Calculated properties

Crystal	Symmetry	Functional	Unit cell dimension b [Å]	Cell length c [Å]	measured
Ge3NaP3	Pmc2_1, orthorhombic	PBE	8.503	10.536	a = 3.628, b = 8.407, c = 10.332 Å (93 K, diffraction, on the paper's own axes)